Computed values

Calculations on Ge1 Si1 Te3 (P-31m) with Ziman's formula (on r²SCAN's electron-phonon coupling, with PBEsol's spin-orbit correction) yield a rise of the phonon-limited resistivity with temperature at 300 K in r2SCAN, with any correction for spin-orbit coupling of 0.348 % per K.
With HSE06, on the structure from r²SCAN, we obtain for Gd2 Ni2 O5 (P4/mmm) an electronic permittivity in HSE06 of 5.93.
Calculations on S4 Sc2 Y1 (Cmmm) (spin-orbit: if heavy) with r²SCAN yield a phonon-limited resistivity at 300 K along the best direction in r2SCAN, with any correction for spin-orbit coupling of 24.71 μΩ cm, a ratio of the highest to the lowest resistivity by direction in r2SCAN, with any correction for spin-orbit coupling of 1.07, a phonon-limited resistivity at 77 K by Ziman's formula in r2SCAN, with any correction for spin-orbit coupling of 2.72 μΩ cm, a rise of the phonon-limited resistivity with temperature at 300 K in r2SCAN, with any correction for spin-orbit coupling of 0.387 % per K, a Drude lifetime of the electrons at 300 K in r2SCAN, with any correction for spin-orbit coupling of 14.5 fs and a plasma energy in r2SCAN, with any correction for spin-orbit coupling of 3.62 eV.
With r²SCAN+rVV10, we obtain for Ca1 Cd2 Se3 (Imm2) a lattice thermal conductivity along a at 300 K by the Boltzmann equation in r2SCAN of 2.94 W/(m K), a lattice thermal conductivity along b at 300 K by the Boltzmann equation in r2SCAN of 1.83 W/(m K), a lattice thermal conductivity along c at 300 K by the Boltzmann equation in r2SCAN of 1.67 W/(m K), a free path beyond which half of the heat is carried at 300 K by the Boltzmann equation in r2SCAN of 20.5 nm, a mean lattice thermal conductivity with one isotope of each element at 300 K by the Boltzmann equation in r2SCAN of 2.17 W/(m K) and a share of the heat-carrying phonons' scattering that is by four-phonon collisions at 300 K by the Boltzmann equation in r2SCAN of 21.3 %.
With r²SCAN, we obtain for the (10-4) facet of Co2 N1 Zr6 (P2<sub>1</sub>/c) (spin polarization neglected) a work function of 3.98 eV.
With r²SCAN+U, we obtain for YNiF5 (C2/c) an energy of formation of -3.49 eV per atom.
Calculations on Au4 Mn1 (I4/m) with r²SCAN yield a largest atomic moment of 4.29 μB, a magnetisation of 0.60 T, a size of the spin polarisation at Fermi level of 5 % and a lead of parallel spins over the best other order of 21 meV per magnetic atom. Experiment gives it an ordered moment of 4.15 μB (for Mn) and a net moment of 0.82 μB/atom (at 4 K, by SQUID magnetometry, on a polycrystal).
Calculations on the (110) facet of Ag1 As1 In2 Te2 (Cc) with r²SCAN+rVV10 yield a surface energy of 0.50 J/m².
With r²SCAN, we obtain for ordered Mn<sub>2</sub>Ga<sub>0.5</sub>Al<sub>2.5</sub> (C2/m) a ratio of the second-greatest to the greatest of the three principal plasma energies of 1, a share of sunlight that a flat surface absorbs of 44 %, a transmittance of daylight through a film 200 nm thick of 0.00 %, a plasmonic quality −ε1/ε2 at 555 nm of 0.03, a reflectance at 555 nm of 50 % and a contrast of the reflectance between polarisations at 555 nm of 2 points.
Calculations on 2H-MoSe2 (P63/mmc) with r²SCAN+rVV10 yield a volume of 20.9 Å³ per atom.
With HSE, we obtain for La2 Pb1 S4 (I-42d) a calculated band gap of 2.78 eV.
With r²SCAN, we obtain for epsilon-titanium monoxide a phonon-limited resistivity at 300 K along the best direction in r2SCAN, with any correction for spin-orbit coupling of 23.80 μΩ cm.
Calculations on the (101) facet of Os1 Te2 Th3 (Pnma) with r²SCAN yield a work function of 4.03 eV.
Calculations on ordered Cd<sub>0.8</sub>Zn<sub>0.2</sub>Se (R3m) with r²SCAN+rVV10, without spin-orbit coupling, over all directions yield a mean electron mass of 0.11 electron masses.
Calculations on F6 Na2 Th1 (P321) (gap: HSE06, wavelength: 150, thickness: 500) with an independent-particle absorption spectrum (r²SCAN, shifted to HSE06's gap) yield a calculated height of the onset of absorption above the band gap of 0.16 eV, a refractive index at 150 nm of 1.71 and a birefringence at 150 nm of 0.007.
With Boltzmann equation in the hybrid HSE06, we obtain for Ca1 Nb4 O10 (P1) (temperature: 300) a mean lattice thermal conductivity at 300 K by the Boltzmann equation in HSE06 of 3.21 W/(m K), a lattice thermal conductivity in its worst direction at 300 K by the Boltzmann equation in HSE06 of 2.65 W/(m K), a ratio of the best direction's lattice thermal conductivity to the worst's at 300 K by the Boltzmann equation in HSE06 of 1.35, a mean width of the phonons, as a share of their frequency, at 300 K by the Boltzmann equation in HSE06 of 2.49 % and a share of the lattice thermal conductivity that is tunnelling between modes at 300 K by the Boltzmann equation in HSE06 of 16.54 %.
Calculations on Au1 Gd1 Te2 (P-42<sub>1</sub>m) with r²SCAN+rVV10 (remark: the magnetic order is undecided) yield a net moment of 0.00 μB per atom.
Calculations on Ir1 Tc1 (P-6m2) with r²SCAN yield a shear modulus of 210 GPa and a Young's modulus of 528 GPa.
With HSE06+D3, we obtain for S3 Sb1 Sc1 (P2<sub>1</sub>/m) a calculated least direct gap of 1.53 eV, a density of 3.96 g/cm³ and an energy above competing phases of 50 meV/atom.
Calculations on aluminum tantalate (AlTaO<sub>4</sub>) (C2/m) with r²SCAN0, of the electrons alone, at long wavelengths yield a birefringence of 0.069 and a refractive index of 1.838.
Calculations on Cu1 O1 Ti3 (Cmcm) with r²SCAN+DMFT at 600 K with no U on the anions, paramagnetic, from the conductivity under 0.5 eV yield a plasma energy of the conductivity under 0.5 eV by DMFT of 3.56 eV.
Calculations on BaNb2O6 (C2221) with HSE yield a calculated least direct gap of 4.50 eV. In the lab, it shows a band gap of 3.84 eV (powder, diffuse reflectance).
Calculations on Br1 Se4 Sn4 (P-3m1) with r²SCAN+rVV10 yield a volume of 28.2 Å³ per atom.
With r²SCAN, we obtain for the (114) surface of Hf3ZrO8 (I-42m) a surface energy of 1.33 J/m².
Calculations on B1 C1 Nb2 (Cmcm) with phonons alone in PBEsol, at 300 K yield a mean free path of electrons at 300 K of 6.2 nm.
With r²SCAN, we obtain for Ca2IrO3 (Immm) a largest atomic moment of 0.30 μB, a magnetisation of 0.08 T, a size of the spin polarisation at Fermi level of 22 % and a lead of parallel spins over the best other order of 5 meV per magnetic atom.
Calculations on Li1 N2 V1 (Pna2<sub>1</sub>) with r²SCAN yield a lattice thermal conductivity along a at 300 K by the Boltzmann equation in r2SCAN of 13.86 W/(m K), a lattice thermal conductivity along b at 300 K by the Boltzmann equation in r2SCAN of 15.57 W/(m K), a lattice thermal conductivity along c at 300 K by the Boltzmann equation in r2SCAN of 14.95 W/(m K), a free path beyond which half of the heat is carried at 300 K by the Boltzmann equation in r2SCAN of 49.5 nm, a mean lattice thermal conductivity with one isotope of each element at 300 K by the Boltzmann equation in r2SCAN of 14.94 W/(m K) and a share of the heat-carrying phonons' scattering that is by four-phonon collisions at 300 K by the Boltzmann equation in r2SCAN of 6.1 %.
With r²SCAN, we obtain for Ca4Co3C5 (P-1) a net moment of 0.00 μB per atom.
With r²SCAN+rVV10, we obtain for the (10-2) facet of Bi3 S6 Y1 (P2<sub>1</sub>/m) a surface energy of 0.45 J/m².
Calculations on MnSn2O6 (P42/mnm) with Boltzmann equation in r²SCAN+U (remark: without scattering by spins) yield a ratio of the lattice thermal conductivity in r2SCAN+U at 300 K in the best direction to that in the worst of 1.19, a lattice thermal conductivity in r2SCAN+U at 300 K in the worst direction of 27.62 W/(m K) and a mean lattice thermal conductivity at 300 K by the Boltzmann equation in r2SCAN+U of 29.40 W/(m K).
With r²SCAN+rVV10, we obtain for LiTlCdSe3 (Cm) a volume of 27.3 Å³ per atom.
With r²SCAN+U, we obtain for kagome-staircase cobalt orthovanadate a shear modulus of 60 GPa and a Young's modulus of 156 GPa.